Simulation summary

monoclinic ordered ZnS0.75Te0.25 (Cm, No. 8) by LDA => calculated band-gap energy 1.0 eV
rutile (TiO2) by GFN1-xTB (tight binding) => ΔE relative to Pbca 2.89 meV per atom
rhombohedral ordered Nb1.5Ta1.5Al (R32, No. 155), on the lattice of Nb3Mo3Al2 by PBEsol => density of states within about 0.2 eV of the Fermi energy 1.280 states/eV per atom
rhombohedral ZrNbH4 (R-3m, No. 166) by PET-OMat-S (machine-learned potential) => ΔHf -0.4 eV/atom
HfZrTi2Si8 (Amm2) by AM05 (remark: doubtful: it includes the strain energy of another functional's geometry) => ΔHf -0.7 eV/atom
hexagonal Ni2Ge (P6_3/mmc, No. 194) by LDA (VWN) => density of states within about 0.2 eV of the Fermi energy 0.614 states/eV per atom
tetragonal PdAu (I4/mmm, No. 139) by SCAN (remark: doubtful: the average over energy may be far from the value at the Fermi level itself, and can even change the other way) => density of states within about 0.4 eV of the Fermi energy 0.728 states/eV per atom
orthorhombic AuLi2Cl3 (Cmcm, No. 63) by revPBE+D3 => ΔHf -1.4 eV/atom
monoclinic HfPtS4 (P2/m, No. 10) by LDA (remark: doubtful: it includes the strain energy of another functional's geometry) => ΔHf -1.0 eV/atom
orthorhombic In3AlB2N6 (Amm2, No. 38) by r2SCAN+rVV10 => calculated band-gap energy 0.2 eV
In3GaP4 (Cm), on the lattice of In3GaAs4 by PBEsol => minimum optical phonon frequency ω_min at the Γ point (imaginary modes negative) 60.47 1/cm
monoclinic Hf3NbTi2N6 (C2/m, No. 12) by LAK (remark: doubtful: it includes the strain energy of another functional's geometry) => ΔHf -1.7 eV/atom
PtNiGeSi (Pmn21) by LDA => electronic density of states at the Fermi level N(EF) 0.311 states/eV per atom
W3MoS2Se6 (Pm) by GFN1-xTB (tight binding) => mean atomic volume 18 A^3/atom
orthorhombic Sn3Pb3Si2 (Pmm2, No. 25), at 0.5 GPa by PBEsol => density of states within about 0.2 eV of the Fermi energy 0.185 states/eV per atom
CuO, sheet by HSE06 (remark: doubtful: this k-mesh is coarse for a metal) => work function φ 5.1 eV
WSSe (P-3m1) by PBE+D3(BJ) => bulk modulus B0 62 GPa
CeO2 (I41/amd) by PBE => minimum optical phonon frequency ω_min at the Γ point (imaginary modes negative) 111.3 1/cm, ⟨ε∞⟩ 5.769; vs experiment: CeO2 (fluorite, Fm-3m): electronic permittivity = 5.31
rhombohedral AgCuBr2 (R3m, No. 160) by PBE => electron effective mass m* 0.14 m_0
orthorhombic ordered Hf0.25Zr0.75O2 (Pmm2, No. 25), +1.6% biaxial strain in the (100) plane by PBE => mean atomic volume 12 A^3/atom
hexagonal CdSe (P6_3/mmc, No. 194), on the lattice of CdS by PET-OMAD-S (machine-learned potential) => elastic stiffness constant C44 25.83 GPa
monoclinic ordered W0.5Mo0.5O2 (Cm, No. 8), at 1 GPa by PET-OMAD-S+D3(BJ) (machine-learned potential) => mean atomic volume 11 A^3/atom
orthorhombic GaAl2Sb2As (Imm2, No. 44), +1.5% biaxial strain in the (001) plane by r2SCAN => strain energy Es 3.525 meV per atom, mean in-plane stress σ∥ (positive = tensile) 1.379 GPa
CsI (Fm-3m), -1.5% biaxial strain in the (001) plane by PBEsol => volumetric mass density 3.969 g/cm^3, mean NN distance 3.765 Å, shortest bond length from Cs to its first coordination sphere 3.765 Å, longest center-to-vertex distance in the Cs coordination polyhedron 3.834 Å, out-of-plane strain normal to (001) 0.318 %; vs experiment: unstrained CsI (Pm-3m): density = 4.525 g/cm³ (single crystal, 298 K)
trigonal In2AlSbAs2 (P3m1, No. 156), -1.6% biaxial strain in the (0001) plane by PBEsol (remark: without LO-TO splitting) => highest Γ-point phonon frequency 343 1/cm
zinc-blende BN, -2.4% uniaxial strain along [110] by non-SCC DFTB (tight binding) => minimum optical phonon frequency ω_min at the Γ point (imaginary modes negative) 858.0 1/cm
hexagonal Hg3B2Ge3C2 (P-6m2, No. 187) by PBEsol (remark: doubtful) => unit-cell edge length c 14.86 Å, average distance from the Hg site to the atoms in its nearest-neighbour shell 2.600 Å
monoclinic ordered Zr0.25Ti0.75O2 (P2, No. 3) by r2SCAN => calculated band-gap energy 3.2 eV
Si3Ge5 (P3m1) by PBE => calculated band-gap energy 0.2 eV
hexagonal La2O3 (P-3m1), +2% uniaxial strain along [1-100] by PBE => length of lattice vector a 3.987 Å, unit-cell edge length c 6.171 Å, volumetric mass density 6.478 g/cm^3, mean NN distance 2.441 Å, shortest bond length from O to its first coordination sphere 2.376 Å, longest center-to-vertex distance in the O coordination polyhedron 2.841 Å; vs experiment: unstrained La2O3 (P-3m1): density = 6.58 g/cm³; unstrained La2O3 (hexagonal A-type, P-3m1): a = 3.938, c = 6.128 Å
monoclinic Ti3CN2 (C2/m, No. 12), C2/m order by LDA => density of states within about 0.4 eV of the Fermi energy 0.348 states/eV per atom
fcc Fe (Fm-3m) by PBEsol (remark: not the ground state) => mean atomic volume 10 A^3/atom; vs experiment: volume = 11.58 Å³/atom (diffraction)